Computed values

* Mg2Cd2S3Se (Cmmm), (010) biaxial strain, ε = +1%: GGA-PBE lattice parameter a 7.777 Å, lattice constant b 10.83 Å, length of lattice vector c 3.886 Å, ρ 4.551 g/cm3, mean nearest-neighbour distance 2.700 Å, shortest Cd–neighbor distance in the first coordination shell 2.676 Å
* BiSbS3 (C2), (100) biaxial strain, ε = +2.4%: GGA-PBE lattice parameter a 10.26 Å, lattice constant b 8.429 Å, length of lattice vector c 7.140 Å, ρ 4.757 g/cm3, mean nearest-neighbour distance 2.537 Å, shortest Bi–neighbor distance in the first coordination shell 2.612 Å
* HfTiN (Pmn2_1), (010) biaxial strain, ε = -1.2%: GGA-PBEsol lattice parameter a 3.081 Å, lattice constant b 5.211 Å, length of lattice vector c 5.007 Å, ρ 9.930 g/cm3, mean nearest-neighbour distance 2.112 Å, shortest Hf–neighbor distance in the first coordination shell 2.198 Å
* Ta3Nb2C5 (C2/m), +2% biaxial strain in the (001) plane: GGA-PBEsol lattice parameter a 10.64 Å, lattice constant b 3.204 Å, length of lattice vector c 7.651 Å, ρ 11.58 g/cm3, mean nearest-neighbour distance 2.215 Å, shortest Ta–neighbor distance in the first coordination shell 2.205 Å
* Ag3Cu4Al5 (Cmm2), at 20 GPa: GGA-PBEsol lattice parameter a 4.620 Å, lattice constant b 8.107 Å, length of lattice vector c 8.350 Å, ρ 7.567 g/cm3, mean nearest-neighbour distance 2.421 Å, shortest Al–neighbor distance in the first coordination shell 2.386 Å
* Rb2KMnF7 (P4/mbm): PBE+U lattice parameter a 8.144 Å, length of lattice vector c 5.959 Å
* Cu2As2O7 (C2): GGA-PBE (remark: not the ground state) lattice parameter a 7.569 Å, lattice constant b 8.348 Å, length of lattice vector c 5.024 Å, ρ 4.425 g/cm3, mean nearest-neighbour distance 1.745 Å, lattice angle β of the conventional cell 113.2 degrees [measured: Cu2As2O7 (monoclinic): density = 4.67 g/cm³]
* TaNbMo2 (P2/m), uniaxial strain ∥ [100]: +2.4%: GGA-PBEsol lattice parameter a 2.869 Å, lattice constant b 4.423 Å, length of lattice vector c 5.258 Å, ρ 11.77 g/cm3, mean nearest-neighbour distance 2.730 Å, shortest Ta–neighbor distance in the first coordination shell 2.734 Å
* Sr3Ti2HfO9 (P4/mmm): GGA-PBE lattice parameter a 4.025 Å, length of lattice vector c 11.98 Å, ρ 5.828 g/cm3, mean nearest-neighbour distance 2.143 Å, shortest O–neighbor distance in the first coordination shell 1.936 Å, longest O bond length in the first coordination shell 2.099 Å
* Eu3Ir4Sn4 (I-43m): PBE+U lattice parameter a 8.145 Å
* MoSSe (P3m1), (0001) biaxial strain, ε = +0.5%: PBE+D3(BJ) lattice parameter a 3.227 Å, length of lattice vector c 24.74 Å, ρ 6.162 g/cm3, mean nearest-neighbour distance 2.457 Å, shortest Se–neighbor distance in the first coordination shell 2.517 Å, longest Se bond length in the first coordination shell 2.527 Å [measured: MoSSe (P3m1): a = 3.25 Å (film, 1 layer, 13 K, STM height profile)]
* NiZnGa2 (P-3m1): GGA-PBEsol lattice parameter a 3.850 Å, length of lattice vector c 4.818 Å, ρ 7.075 g/cm3, mean nearest-neighbour distance 2.411 Å, shortest Ga–neighbor distance in the first coordination shell 2.412 Å, longest Ga bond length in the first coordination shell 2.907 Å